Computed values

* antimony selenide (Pnma), 2D sheet, number of layers: 1: LDA ionization potential 5.31 eV [experimental value: Sb2Se3 (orthorhombic, Pbnm setting, Pnma): ionisation energy = 5.13 eV ((100) face, XPS valence band edge and secondary electron cut-off)]
* CdBiS2Br(010) (C2/m), 6.0 Å slab: LDA ionization potential 5.76 eV